crystal & symmetry & system & method & remark & result & observed \\
\hline
IrRuBaGe2 (100) & No. 119 & d_slab = 4.3 Å & HISS & doubtful: it includes the strain energy of another functional's geometry & surface energy σ 1.56 J/m^2 & - \\
Ca6SeTeS4 & C2 & - & PET-OMat-S (machine-learned potential) & - & incompressibility 50 GPa & - \\
Ag2SiSSe2 & No. 36 & - & DFT-PBEsol & - & E_form -0.27 eV per atom & - \\
Cu3Ir & No. 194 & neutral carbon interstitial, 24-atom supercell, Cu-rich conditions & DFT-PBEsol & - & ΔEf 0.66 eV & - \\
BiMg2O4 & No. 141 & neutral vacant bismuth site, 28-atom host supercell & DFT-r2SCAN & - & density of states N(E) averaged over approximately EF ± 0.4 eV 0.308 states/eV per atom & - \\
Cr3Si-type AlMo3 & - & substitutional palladium on the aluminum site, 1 out of 8 & DFT-r2SCAN & - & energy of substitution 1.61 eV & - \\
GaNa3I4 (100) & No. 139 & d_slab = 9.6 Å & DFT-PBEsol & - & CBM depth below vacuum 2.48 eV & - \\
GaZnTi (11-20) & No. 187 & d_slab = 8.4 Å & PET-OMat-S (machine-learned potential) & - & surface energy σ 1.29 J/m^2 & - \\
ordered Mg0.25Cd0.75Se0.5Te0.5 & No. 156 & neutral tellurium self-interstitial, 48-atom host supercell & optPBE-vdW & - & calculated width of the largest electronic gap close to EF 0.424 eV; calculated energy gap between occupied and unoccupied states 0.424 eV & - \\
Pt2CoCr & No. 139 & - & DFT-PBEsol & not the ground state & cell volume per atom 13.0 Å3/atom & Pt2CoCr (P4/mmm): volume 13.66 Å³/atom (diffraction) \\
ordered SnSSe0.5Te0.5 & No. 6 & nanosheet, 2-layer slab & v2-sregTM & doubtful & workfunction 5.82 eV & - \\
Sc4PdAg3 & P4/mmm & (110) surface, 4.7 Å film & HSE03 & doubtful: it includes the strain energy of another functional's geometry & surface energy σ 1.18 J/m^2 & - \\